Measurements on unstrained LiNbO3 (R3c) find an electronic permittivity of 4.5 (single crystal, at 1060 nm, square of refractive index at 1.06 um) and a refractive index of 2.214 (single crystal, at 633 nm). r2SCAN meta-GGA gives ferroelectric LiNbO3 in R3c (+2.4% shear strain between [0001] and [1-100]) a frequency of the lowest Γ-point optical mode (negative values denote imaginary frequencies) of 154.8 1/cm, an ε∞ (isotropic average) of 4.891 and a directionally averaged long-wavelength refractive index of 2.212.
DFT (PBEsol) gives pyrite-type magnesium ditelluride a Hill-averaged Poisson ratio of 0.267, a polycrystalline P-wave velocity of 3.692 km/s, an aggregate shear-wave velocity VS of 2.081 km/s and a Debye temperature (elastic) of 225.4 K.
rVV10 predicts that MgCu2SiSe3Te in Cm has a volume per atom of 24.4 Å³/atom.
HISS+SOC gives cubic inverse perovskite Sr3GeO a computed smallest valence-to-conduction band gap at the same k-point of 0.373 eV.
PET-OMat-S (machine-learned potential) gives TiSi2C3 in #156 a volume per atom of 11.4 Å³/atom.
GAM predicts that Cd7S5Se2 in R3m has a computed smallest valence-to-conduction band gap at the same k-point of 0.949 eV.
As measured, W (Im-3m) has a volume of 15.85 Å³/atom (diffraction). DFT (PBEsol) gives tungsten in #72 a volume per atom of 16.1 Å³/atom.
DFT (PBEsol) predicts that SrHg2In2 in #139 (remark: without LO-TO splitting) has a top zone-centre optical mode of 129 1/cm.
PET-MAD-S 1.6 (machine-learned potential) predicts that HfZrCTe in P63mc has an E_form of -1.04 eV per atom.
HSE06 hybrid DFT gives Sn4PbSeTe4 in #8 a volume per atom of 32.1 Å³/atom.
DFT (PBEsol) predicts that Pt3Au6Zn2Hg in #35 has an E_form of -0.12 eV per atom.
r2SCAN meta-GGA gives FeGa2Te4 in #111 (-3.6% uniaxial deformation along [001], cell otherwise fixed) (remark: not the ground state) a frequency of the lowest Γ-point optical mode (negative values denote imaginary frequencies) of 54.67 1/cm.
MS-PBEl predicts that SiSn in #186 (+2% (0001) biaxial strain, out-of-plane dimension fixed) has a computed VBM–CBM gap of 0.40 eV.
HSE06 hybrid DFT gives Ba2SrCaS4 in #10 ([100] axis strained uniaxially by +0.75%) a computed VBM–CBM gap of 3.11 eV.
HSEsol gives BaMgAl3 in #22 a volume per atom of 24.5 Å³/atom.
HISS gives Pb3ZnS3Te in #6 a computed smallest valence-to-conduction band gap at the same k-point of 2.037 eV and a hole effective mass (harmonic mean over directions) of 1.044 m_e.
DFT-LDA gives LiTaIrAl in #216 an electron effective mass m* of 0.30 m_e.
When unstrained Ca3GeO (Imma) is measured, the band gap is 0.8 eV (powder, diffuse reflectance). HSE03 predicts that Ca3GeO in #74 (+0.75% (001) biaxial strain) has a computed VBM–CBM gap of 0.47 eV.
v2-sregTM predicts that Fe4Ag5 in #139 has a magnetization M of 1.22 Bohr magnetons per atom.
DFT (PBEsol) predicts that HfAuMg2 in #216 has a volume per atom of 18.8 Å³/atom.
r2SCAN meta-GGA gives PtNi2Ga in #123 an E_form of -0.39 eV per atom.
Experiment gives unstrained Si (diamond, Fd-3m) a highest zone-centre phonon of 519.5 cm⁻¹ (Raman). BEEF-vdW gives open-framework silicon (Si24) ([010] axis strained uniaxially by -0.8%) (remark: without LO-TO splitting) a top zone-centre optical mode of 529 1/cm.
DFT-LDA gives CdAlSbS in #160 a volume per atom of 25.9 Å³/atom.
HSE06 hybrid DFT gives Ti2SiGe in #47 a computed VBM–CBM gap of 0.00 eV.
r²SCAN+rVV10 gives Sc4CNO2 in #139 a DOS within ~0.2 eV of EF of 0.180 states/eV per atom.
HISS predicts that Sn3Si2 in #141 (remark: doubtful) has a computed VBM–CBM gap of 0.51 eV.
When MgGeN2 (Pna21) is measured, the band gap is 4.28 eV (film, optical transmittance). r2SCAN meta-GGA predicts that magnesium germanium nitride in #166 has a computed smallest valence-to-conduction band gap at the same k-point of 3.490 eV.
DFT (PBEsol) gives YAgS2 in #12 an incompressibility of 58 GPa.
GAM gives Cd2GeSiN4 in #82 a Voigt–Reuss–Hill shear modulus of 80.27 GPa, an aggregate Young's modulus Y (VRH) of 202.7 GPa, a C11 of 239.2 GPa, a C12 of 86.97 GPa and a C13 of 114.6 GPa.
DFT (PBEsol) gives ScPd5S in #123 a volume per atom of 15.2 Å³/atom.
DFT (PBEsol) predicts that Pb2AlTaO6 in #225 has an incompressibility of 189 GPa.
QSGW gives YAlN2 in #156 ([1-100] axis strained uniaxially by +1.5%) a computed smallest valence-to-conduction band gap at the same k-point of 4.087 eV.